Calculations on In2AlN3 [#164] (pressurized to 6 GPa) with r2SCAN-L yield a calculated smallest direct gap of 1.594 eV.

With HSE06 hybrid DFT, we obtain for MgTa2O6 [P42/mnm] a calculated smallest direct gap of 4.484 eV. Experimentally, MgTa2O6 (P42/mnm) has an optical gap of 4.28 eV (at an unstated temperature, from the absorption edge in transmission, on a single crystal).